Calculated properties

Compound  Symmetry  Case  experiment  Theory  Remark  Result
cubic zinc-blende AlN with 25% of the cations substituted by B  -  zero stress, one Al36B12N48 special quasirandom structure (SQS)  -  r²SCAN  not checked against measurements  unit-cell parameter a 4.195 Å
anatase TiO2 supercell of 8 formula units with 2 In and 2 Sb substituting for Ti  -  space group P2221, fully optimized lattice, most stable atomic arrangement found, axes referred to ideal anatase with a ≤ b  -  r²SCAN+rVV10  not checked against measurements  cell parameter a 3.868 Å; lattice constant b 3.868 Å; c 10.062 Å; V/f.u. 37.63 Å^3; max(abs(α − 90°), abs(β − 90°), abs(γ − 90°)) 0.1 deg
polar orthorhombic (Pca21) ZrO2 with La on 6.25% of the cation sites, Ga on 6.25% of the cation sites and compensating vacancies on 3.12% of the O sites  -  stress-free, one quasi-random Zr28La2Ga2O62 cell  -  r²SCAN  not checked against measurements; the polar phase is strongly distorted  unit-cell parameter a 5.298 Å; b 5.105 Å; lattice parameter c 5.137 Å
wurtzite Al0.67Sc0.33N with Zn on 18.8% of the cation sites and compensating vacancies on 6.25% of the N sites  -  zero stress, one Al23Sc16Zn9N45 special quasirandom structure (SQS)  -  r²SCAN  not checked against measurements  unit-cell parameter a 3.338 Å; lattice parameter c 4.988 Å
Zr5CuBi3  P6_3/mcm  -  a = 8.871, c = 6.025 Å (293 K, diffraction)  r²SCAN  -  a-axis lattice constant 8.780 Å; c 5.905 Å
ZrO2 (polar orthorhombic Pca2₁) doped with Ba on 6.25% of the cation sublattice and charge-balanced by vacancies on 3.12% of O sites  -  (001) growth plane, 0% biaxial strain, disorder represented by a single quasi-random Zr30Ba2O62 supercell  -  r²SCAN+rVV10  not checked against measurements  unit-cell parameter a 5.315 Å; b 5.056 Å; lattice parameter c 5.143 Å
zinc blende AlN with B on 4.17% of the cation sites  -  stress-free, one quasi-random Al46B2N48 cell  -  GGA-PBEsol  not checked against measurements  unit-cell parameter a 4.346 Å
MgCu2-type Al2La  -  -  a = 8.18 Å (C15 (Cu2Mg type), diffraction)  GGA-PBEsol  -  a-axis lattice constant 8.0605 Å
w-Ga0.75Sc0.25N:La with La at 4.17% of cation sites  -  zero stress, one Ga34Sc12La2N48 special quasirandom structure (SQS)  -  r²SCAN+rVV10  not checked against measurements  unit-cell parameter a 3.303 Å; lattice parameter c 5.223 Å
zinc-blende-type Al0.67Sc0.33N alloyed with Hf, with cation-site fractions of 12.5% Hf and 4.17% compensating vacancies  -  zero stress, one Al24Sc16Hf6N48 special quasirandom structure (SQS)  -  r²SCAN+rVV10  not checked against measurements  unit-cell parameter a 4.620 Å
Gd-substituted Al0.75Sc0.25N in the layered hexagonal phase, kept flat, with Gd at 4.17% cation-site occupancy  -  zero stress, one Al34Sc12Gd2N48 special quasirandom structure (SQS)  -  r²SCAN  not checked against measurements  unit-cell parameter a 3.426 Å; lattice parameter c 4.329 Å
HfO2 (polar orthorhombic Pca2₁) doped with Al on 6.25% of the cation sublattice and charge-balanced by vacancies on 1.56% of O sites  -  zero stress, one Hf30Al2O63 special quasirandom structure (SQS)  -  GGA-PBEsol  not checked against measurements  unit-cell parameter a 5.219 Å; b 4.998 Å; lattice parameter c 5.031 Å
w-AlN:Lu with Lu at 16.7% of cation sites  -  zero stress, one Al40Lu8N48 special quasirandom structure (SQS)  -  LDA  not checked against measurements  unit-cell parameter a 3.189 Å; lattice parameter c 5.005 Å
wurtzite GaN with In on 16.7% of the cation sites  -  (0001) film at -3% biaxial strain, one quasi-random Ga40In8N48 cell  -  GGA-PBEsol  not checked against measurements  unit-cell parameter a 3.144 Å; lattice parameter c 5.359 Å
NbPd2  Immm  a is the shortest and c the longest lattice vector  -  r²SCAN  -  a-axis lattice constant 2.829 Å; lattice constant b 3.928 Å; c 8.412 Å
polar orthorhombic (Pca21) ZrO2 with Sn on 25% of the cation sites  -  stress-free, one quasi-random Zr24Sn8O64 cell  -  r²SCAN  not checked against measurements  unit-cell parameter a 5.408 Å; b 5.044 Å; lattice parameter c 5.123 Å
wurtzite Al0.75Sc0.25N with O on 12.5% of the anion sites and compensating vacancies on 4.17% of the cation sites  -  stress-free, one quasi-random Al34Sc12N42O6 cell  -  r²SCAN+rVV10  not checked against measurements  unit-cell parameter a 3.228 Å; lattice parameter c 4.973 Å
perovskite-structured DyAlO3  -  Pnma, stress-free, axes apc ≤ bpc ≤ cpc  -  LDA  this method missed its lab check  cell parameter a 3.649 Å; lattice constant b 3.675 Å; c 3.675 Å; V/f.u. 49.27 Å^3
Ruddlesden-Popper phase Ba4Zr3O10  -  sp. gr. I4/mmm, zero external stress, indexed on the ideal Ruddlesden-Popper cell, b ≥ a  -  r²SCAN+rVV10  -  cell parameter a 4.193 Å; lattice constant b 4.193 Å; c 30.173 Å; V/f.u. 265.23 Å^3
Al0.75Sc0.25N (wurtzite), Ca content 2.08% and Hf content 2.08% of cation sites  -  zero stress, one Al34Sc12HfCaN48 special quasirandom structure (SQS)  -  r²SCAN+rVV10  not checked against measurements  unit-cell parameter a 3.243 Å; lattice parameter c 5.020 Å
polar orthorhombic (Pca21) Hf0.5Zr0.5O2 with Y on 12.5% of the cation sites and compensating vacancies on 3.12% of the O sites  -  (001) film at 0% biaxial strain, one quasi-random Hf14Zr14Y4O62 cell  -  LDA  not checked against measurements  unit-cell parameter a 5.195 Å; b 5.036 Å; lattice parameter c 5.078 Å
rock salt AlN with B on 12.5% of the cation sites and Y on 12.5% of the cation sites  -  stress-free, one quasi-random Al36B6Y6N48 cell  -  r²SCAN+rVV10  not checked against measurements  unit-cell parameter a 4.218 Å
perovskite-structured SrTiO3  -  (110) film clamped to the lattice of SrVO3, space group Imm2, pseudocubic axes a ≤ b  -  GGA-PBEsol  not checked against measurements  cell parameter a 3.881 Å; lattice constant b 3.881 Å; c 3.811 Å; V/f.u. 57.36 Å^3; mean interoctahedral B–X–B bond angle 168.6 deg; max(abs(α − 90°), abs(β − 90°), abs(γ − 90°)) 2.1 deg
NiP3  Im-3  -  a = 7.819 Å (skutterudite)  r²SCAN  -  a-axis lattice constant 7.797 Å